We ran PBEsol on vanadium(IV) oxide (VO2) (I4_1/amd) and found that its cell volume per atom is 11 A^3/atom. When VO2 (P21/c) is measured, the volume is 9.84 Å³/atom (diffraction).